DFT (LDA) gives BaFCl (space group F-43m) a lattice parameter a of 6.740 Å, a D_calc of 4.161 g cm⁻³ and a ⟨d_NN⟩ of 2.918 Å. Measurements on BaFCl (phase not stated) find a density of 4.51 g/cm³ (291 K, tetragonal).
DFT-PBE predicts that CuPt-ordered InGaSb2 (space group R3m) has an electronic density of states at the Fermi level N(E_F) of 0.018 states/eV per atom.
DFT-PBE predicts that monoclinic TaWMo2P4 (space group No. 8) has a mean atomic volume of 15 Å^3/atom.
DFT-PBEsol predicts that orthorhombic TaNbO5 (space group No. 26) ((010) in-plane biaxial strain of +2.4%) has an E(ε) − E(0) of 3.247 meV per atom and a mean in-plane stress (negative in compression) of 1.620 GPa.
PET-MAD-S 1.6 (machine-learned potential) gives monoclinic ordered Si0.5Ge0.25Sn0.25 (space group No. 6) ((010) in-plane biaxial strain of +3%) a lowest zone-centre optic mode frequency (negative when imaginary) of 53.37 1/cm.
DFT-PBE predicts that Ir2PtNiSi4 (space group Pm) (-1.6% biaxial strain in the (100) plane) has a distance from iridium to the furthest atom in its first coordination sphere of 2.929 Å and a lattice strain Δd/d_0 of the (100) planes of 1.276 %.
LAK gives rhombohedral GaAlNSb (space group No. 160) (at a pressure of 4 GPa) an average DOS within approximately ±0.2 eV of the Fermi level of 0.209 states/eV per atom.
DFT-HSE06 gives In4Se3S (space group P3m1) a calculated electronic band gap of 1.2 eV.
DFT-r2SCAN predicts that rhombohedral TiTaNb2Co8 (space group No. 160) has a lattice parameter a of 4.699 Å, a lattice constant c of 23.04 Å, a D_calc of 10.02 g cm⁻³, a ⟨d_NN⟩ of 2.453 Å, a minimum distance from Nb to its nearest neighbors of 2.683 Å and a distance from niobium to the furthest atom in its first coordination sphere of 2.937 Å.
DFT-PBE predicts that orthorhombic ordered InTe0.5S0.5 (space group No. 46) has a formation energy per atom of -0.4 eV per atom.
PET-OMat-S (machine-learned potential) predicts that rhombohedral RuCoSi4 (space group No. 166) has a bulk modulus K of 159 GPa.
DFT (LDA) predicts that MnP-type platinum monogermanide (space group No. 62) has an average DOS within approximately ±0.2 eV of the Fermi level of 0.240 states/eV per atom.
HSE06@PBE gives tetragonal MgSnO2 (space group No. 99) a calculated lowest direct band-gap energy E_dir of 2.937 eV.
vdW-DF-cx predicts that hexagonal ordered W0.5Mo0.5S2 (space group No. 187) (remark: doubtful: it includes the strain energy of another functional's geometry) has a formation energy per atom of -1.1 eV per atom.
DFT-PBE gives orthorhombic TmCrSb2Bi (space group No. 57) a formation energy per atom of -0.3 eV per atom.
rev-vdW-DF2 predicts that YbGePCl (space group R3m) (-0.8% biaxial strain in the (0001) plane) (remark: 4f levels left out) has a calculated lowest direct band-gap energy E_dir of 1.460 eV.
DFT-PBE predicts that CoSbS (space group P213) has a hole eff. mass (directional harmonic avg.) of 0.502 m₀.
DFT-PBEsol predicts that AlBN2 (space group P3m1) (-3% uniaxial strain along [11-20]) has a lattice parameter a of 2.862 Å, a lattice constant c of 4.688 Å, a D_calc of 3.362 g cm⁻³, a ⟨d_NN⟩ of 1.626 Å, a minimum distance from N to its nearest neighbors of 1.515 Å and a distance from nitrogen to the furthest atom in its first coordination sphere of 1.893 Å.
SevenNet-l3i5 (machine-learned potential) predicts that triclinic YSc2In2N5 (space group No. 2) has a mean atomic volume of 13 Å^3/atom.
DFT-PBE predicts that rhombohedral RbO3Cl (space group No. 160) has a calculated lowest direct band-gap energy E_dir of 5.350 eV.
DFT-PBEsol gives tetragonal ScSi2TaO8 (space group No. 119) ((110) in-plane biaxial strain of +0.75%) a static relative permittivity of 14.
DFT-PBEsol predicts that 27R-carborundum (+1.5% strain applied along the [0001] axis) has a mean atomic volume of 10 Å^3/atom. Experimentally, unstrained SiC (27-layer polytype, R3m) has a volume of 10.34 Å³/atom (diffraction).
HSE06@PBE gives orthorhombic ordered In0.75Ga0.25P0.75As0.25 (space group No. 44) (Imm2 ordering, 50% unlike pairs) a calculated electronic band gap of 1.0 eV.
PBEsol+D3(BJ) gives K2Zn3Te4 (space group P-43m) (at 1 GPa) a mean atomic volume of 32 Å^3/atom.